Computed values

Within vdW-DF-C09, Sr₂Ca₂SnGe (Pmn2₁) is found to have a volume of 31.7 Å³ per atom.

Within PET-OMat-S+D3(BJ) (machine-learned potential), In₂GaAlS₆ (R3) is found to have a volume of 19.7 Å³ per atom.

HfLiGa (P-6m2) was studied in PET-OMAD-S (machine-learned potential), where its volume equals 16.4 Å³ per atom.

Si₅GeN₈ (I-4) was studied in PBEsol, where its volume equals 9.9 Å³ per atom.

Within rev-vdW-DF2, Hf₂ZrSTe₄Se (Cm) is found to have a volume of 28.3 Å³ per atom.

AlGaO₃ (R3c) was studied in r²SCAN, where its volume equals 9.0 Å³ per atom.

Within PBEsol, Ba2ZrHfO6 (P4/mmm) is found to have a volume of 14.4 Å³ per atom.

wurtzite gallium mononitride was studied in r2SCAN+D3(BJ), where its volume equals 11.3 Å³ per atom. When it is measured, the volume is 11.52 Å³/atom (diffraction).